## cadmium stannate (Pbam, orthorhombic), Au_{Sn}, 1 in 4
r2SCAN results
remark: doubtful
net spin magnetisation per cell: 0.938 μB

## Ti2CoNiSi2 (Pmc2_1, orthorhombic), neutral V_{Ni}, 24-atom cell, from the pure elements
PBEsol results
E_f: 2.65 eV

## Ta5Nb6Pd (Immm), (001) surface, 13.7 Å film
PBEsol results
workfunction: 4.69 eV

## gamma-manganese dioxide (C2/m, monoclinic)
HSE06 results
remark: not the ground state
volume per atom: 9.6 A^3/atom
measured: volume 9.73 Å³/atom (diffraction)